Compound, Symmetry, Case, Theory, Remark, Result, experiment
CaRhFeP₂, F222, -, MS1, -, average DOS within approximately ±0.4 eV of the Fermi level 0.338 states/eV per atom, -
K₃Na₃Nb₈P₅O₃₅, R32, "F substitutional on O (site 6 of 7), 1/35 substitution", SevenNet-l3i5 (machine-learned potential), -, substitution energy 0.4 eV, -
Mn₄FePtNi₄, -, "(110)-oriented film, slab thickness of about 9 Å, indexed in the ordered cell, Mn atoms nearest the surface replaced with Cr", DFT (r2SCAN), -, E_vac − EF 4.2 eV, -
Ti3Ag, P4/nmm, "Li substituting for Ag, 1 in 8", r²SCAN+SOC, doubtful: it includes the strain energy of another functional's geometry, substitution energy 0.1 eV, -
NbRu₅Al₄(110) surface, P4/mmm, film 8.6 angstroms in thickness, DFT-PBEsol, -, E_vac − EF 4.8 eV, -
Ti₆ZnBi, Pm3̄, "neutral Zn on the Bi site, 32-atom cell, μi = μi(pure element)", DFT (r2SCAN), -, energy of formation 0.0 eV, -
Ag₂Al, P2/m, "Hg substitutional on Ag (next to 10 Ag and 2 Al), 1/16 substitution", MACE-MPA-0 (machine-learned potential), -, substitution energy 0.4 eV, -
Ba₂ZnIn(110) surface, Fm3̄m, film 5.8 angstroms in thickness, DFT (r2SCAN), -, surface formation energy 0.5 J/m², -
ScZrP2, P4/mmm, -, r²SCAN+SOC, -, average DOS within approximately ±0.4 eV of the Fermi level 0.317 states/eV per atom, -
MgTi₂C(112̄0) surface, R3m, film 7.7 angstroms in thickness, hybrid DFT (HSE06), -, calculated band-gap energy 0.0 eV, -
InAl₂P₃, R3, "neutral P vacancy (site 4 of 4), 48-atom cell, μi = μi(pure element)", r²SCAN+D3(BJ)-ATM, -, energy of formation 4.3 eV, -
Sr₂Au₄ZnAl₃, C222, -, WC, -, average DOS within approximately ±0.4 eV of the Fermi level 0.490 states/eV per atom, -
Cr₂As(001) surface, P4/nmm, film 18.7 angstroms in thickness, DFT (r2SCAN), -, surface formation energy 1.0 J/m², -
Sn₄S₇O, R3m, -, mTASK, -, electron effective mass m* 0.50 m_0, -
PoO₂, Fm3̄m, "Bi substitutional on Po, 1/16 substitution", DFT-PBEsol, "doubtful: the moment doesn't fit the electron count, so bands are partly filled on this k-mesh", net magnetic moment of the simulation cell (spin only) 0.556 μB; maximum site-projected spin moment 0.080 μB, -
YWN₂, Pnma, -, DFT-PBEsol, without LO-TO splitting, highest phonon wavenumber at q = 0 (without LO–TO splitting) 679 1/cm, -
Ti8C3N4, C2/m, "Si substituting for C (site 2 of 2), 1 in 6", HISS, -, average DOS within approximately ±0.4 eV of the Fermi level 0.241 states/eV per atom, -
Pb₂SnS₂Se, Pm, -, HSE12s, -, calculated largest energy gap near the Fermi level 0.380 eV; calculated gap between the highest occupied and lowest unoccupied levels 0.380 eV, -
MoAl4, Cm, "Zn substituting for Al (site 1 of 7), 1 in 24", DFT-PBEsol, -, average DOS within approximately ±0.4 eV of the Fermi level 0.412 states/eV per atom, -
Sc2Ga3AlN6, C2/m, "(100) surface, 9.1 Å film", mBEEF, -, conduction band minimum below the vacuum level 3.0 eV, -
FeNi₅(010) surface, Cmmm, film 10.4 angstroms in thickness, DFT (LDA), doubtful: it includes the strain energy of another functional's geometry, surface formation energy 3.2 J/m², -
Zr₆PdSe₂(101̄0) surface, P6̄2m, film 12.9 angstroms in thickness, DFT-PBEsol, -, average DOS within approximately ±0.2 eV of the Fermi level 1.006 states/eV per atom, -
Rh₅Cu, C2/m, -, vdW-DF-C09, doubtful: it includes the strain energy of another functional's geometry, ΔHf 0.1 eV atom⁻¹, -
Zr₂TiAl, Fm3̄m, "Sc substitutional on Zr, 1/16 substitution", DFT-PBEsol, -, average DOS within approximately ±0.4 eV of the Fermi level 1.240 states/eV per atom; spin polarisation of the electronic states near the Fermi level 6.25 %; net magnetic moment of the simulation cell (spin only) 11.98 μB; maximum site-projected spin moment 1.140 μB, -
Y₃NpSb₄, Pm3̄m, -, HISS, -, total magnetic moment per atom 0.5 Bohr magnetons per atom, -
PbNbO₃, Pm3̄m, "neutral Nb vacancy, 40-atom cell, μi = μi(pure element)", MACE-MPA-0 (machine-learned potential), -, energy of formation 0.8 eV, -
ZrIrCuAl(110) surface, F4̄3m, film 6.6 angstroms in thickness, DFT-PBEsol, -, surface formation energy 1.8 J/m², -
BaZnOS, Pca2₁, -, sX-LDA, -, calculated band-gap energy 2.6 eV, "BaZnOS (Cmcm): band gap 3.9 eV (powder, diffuse reflectance)"
HfV6Sn6, P6/mmm, "(10-11) surface, 12.4 Å film", hybrid DFT (HSE06), doubtful: it includes the strain energy of another functional's geometry, surface formation energy 1.6 J/m², -
ZrIrPtZn, I-4m2, -, BLYP, -, average DOS within approximately ±0.2 eV of the Fermi level 0.322 states/eV per atom; mean Fermi speed 6.971 10⁵ m/s, -
In₂Ga₃As₂Sb₃, Cm, "Te substitutional on As (next to 4 Ga), 1/6 substitution", hybrid DFT (HSE06), -, calculated largest energy gap near the Fermi level 0.242 eV; calculated gap between the highest occupied and lowest unoccupied levels 0.000 eV, -
Ti₂CrPt₂CuAl₂, P4̄m2, "Mg substitutional on Ti, 1/8 substitution", DFT (r2SCAN), -, average DOS within approximately ±0.4 eV of the Fermi level 0.508 states/eV per atom, -